DFT results

| crystal | symmetry | case | theory | remark | result | expt. |
|---|---|---|---|---|---|---|
| gallium tantalum oxide GaTaO₄ | P3₁21 | - | WC | - | computed smallest direct gap 4.830 eV | - |
| cobalt nickel silicide CoNi₇Si₄ | P-3m1 | under 10 GPa | PBE | - | lattice constant a 3.853 Å; lattice constant c 9.788 Å; density 7.680 g/cm³; mean distance to the nearest neighbour 2.300 Å; shortest distance from Co to its first shell of neighbours 2.451 Å; longest distance from Co to its first shell of neighbours 2.570 Å | - |
| lead zirconium titanium oxide Pb₂ZrTiO₆ | I4mm | +2.4% uniaxial deformation along [001], cell otherwise fixed | PBE | - | computed band gap 2.28 eV | - |
| Li₂AgPb intermetallic | F-43m | - | LDA | - | bulk modulus 54 GPa | - |
| In2GaAlO6 | R3 | - | PBEsol | - | computed smallest direct gap 2.330 eV | - |
| RbF | P63/mmc | - | SCAN | - | computed smallest direct gap 5.445 eV | RbF (rock salt, Fm-3m): band gap = 10.3 eV (mostly low-temperature values) |
| chromium telluride Cr₂Te₃ | R-3 | [0001] axis strained uniaxially by +3.6% | SevenNet-l3i5 (machine-learned potential) | - | energy relative to the unstrained cell 3.839 meV/atom; uniaxial stress, positive in tension 1.312 GPa | - |
| Al5PAs2Sb2 | Cm | -1.2% uniaxial strain along [001] | PBE | - | volume 25.2 Å³/atom | - |
| rock-salt SrSe | - | +2.4% uniaxial deformation along [001], cell otherwise fixed | revPBE | - | hole mass (harmonic mean over directions) 0.439 m_e | - |
| cesium copper telluride Cs₄Cu₆Te₅ | P31m | - | PBE | - | volume 41.2 Å³/atom | - |
| L12 Pt3Ni | Pm-3m | +1% biaxial strain in the (001) plane | SevenNet-l3i5 (machine-learned potential) | - | volume 14.7 Å³/atom | - |
| LiNbO3-type SnMnO₃ | - | - | PBEsol | - | lattice constant a 5.373 Å; lattice constant c 14.06 Å; density 6.283 g/cm³; mean distance to the nearest neighbour 2.059 Å | - |
| Al₃GaP₃As | Cm | under biaxial strain of +1% in the (001) plane | PBEsol | - | hole mass (harmonic mean over directions) 0.265 m_e; energy relative to the unstrained cell 1.829 meV/atom; mean in-plane stress, positive in tension 1.426 GPa | - |
| scandium tantalum oxide ScTaO₄ | P2₁/c | - | MS2 | - | electron effective mass 0.66 m_e | - |
| Pb4SSe3 | P4/mmm | - | PET-OMAD-S (machine-learned potential) | without LO-TO splitting | highest zone-center phonon 166 cm-1 | - |
| TaVCo | Amm2 | - | PBE | - | volume 13.8 Å³/atom | - |
| Li₈Se₃O | Pm-3m | lattice fixed to that of Li₈S₃O | PBE | doubtful | hole mass (harmonic mean over directions) 0.797 m_e | - |
| Cu₂Al₃ intermetallic | P-3m1 | +1.6% biaxial (0001) strain at constant perpendicular cell length | PET-OMat-S (machine-learned potential) | - | lowest optical phonon at the zone centre (negative if imaginary) 101.9 cm⁻¹ | - |
| Sn3HfZr2O9 | Cmmm | - | PBE | - | hole mass (harmonic mean over directions) 0.404 m_e | - |
| Ca₂AsVO₆ | I4/m | lattice fixed to that of Ca₂SbVO₆ | PBE | - | mean distance to the nearest neighbour 2.032 Å; mean distance from the As site to its 6 nearest neighbours 2.109 Å | - |
| CoNi2Cu2 | R3m | +1.5% biaxial strain in the (0001) plane, other dimensions held | r²SCAN | - | mean distance to the nearest neighbour 2.489 Å; shortest distance from Cu to its first shell of neighbours 2.504 Å; longest distance from Cu to its first shell of neighbours 2.563 Å | - |
| B2 CdSc | - | - | r²SCAN | doubtful | density of states within about 0.4 eV of the Fermi level 0.823 states/eV per atom | - |
| SnZn₂GeN₄ | Pc | - | r²SCAN+D3(BJ) | without LO-TO splitting | highest zone-center phonon 740 cm-1 | - |
| AuSbTeSe | R3m | - | LDA | - | density of states within about 0.2 eV of the Fermi level 0.342 states/eV per atom; mean Fermi velocity 8.735 10⁵ m/s | - |
| scandium aluminum oxide ScAlO₃ | R3m | - | r²SCAN | - | volume 10.0 Å³/atom | ScAlO3 (Pnma): volume = 9.30 Å³/atom (diffraction) |
| Pt₂Bi intermetallic | P4/nmm | under biaxial strain of -0.5% in the (100) plane | PET-OMAD-S (machine-learned potential) | - | energy relative to the unstrained cell -0.033 meV/atom; mean in-plane stress, positive in tension 0.015 GPa | - |
| hafnium tantalum silicide HfTaSi₄ | P2/c | - | MACE-MPA-0 (machine-learned potential) | - | shear modulus (Hill average) 109.4 GPa; Young's modulus (Hill average) 274.0 GPa | - |
| MoO3-II | P21/m | - | LDA | - | computed smallest direct gap 2.225 eV | MoO3 (orthorhombic alpha-MoO3, Pnma): smallest direct gap = 3.2 eV (nanostructure, diffuse reflectance spectroscopy) |
| B2 AlNi | - | - | PBEsol | - | lattice constant a 2.866 Å; density 6.040 g/cm³; mean distance to the nearest neighbour 2.482 Å; shortest distance from Al to its first shell of neighbours 2.482 Å; longest distance from Al to its first shell of neighbours 2.482 Å | a = 2.88 Å (B2, kappa-iii precipitate in cast nickel-aluminium bronze), density = 5.91 g/cm³ (CsCl type (B2), theoretical density) |
| tantalum aluminum carbide Ta₂Al₃C₄ | P6₃/mmc | - | PET-OMAD-S (machine-learned potential) | - | lowest optical phonon at the zone centre (negative if imaginary) 52.06 cm⁻¹ | - |
| lutetium yttrium oxide LuYO₃ | P3m1 | under biaxial strain of -1% in the (0001) plane | SCAN | - | computed smallest direct gap 5.042 eV | - |
| cobalt nickel silicide CoNiSi₄ | R-3m | +3% uniaxial deformation along [0001], cell otherwise fixed | PW91 | - | density of states within about 0.2 eV of the Fermi level 0.213 states/eV per atom; energy relative to the unstrained cell 8.891 meV/atom; uniaxial stress, positive in tension 6.796 GPa | - |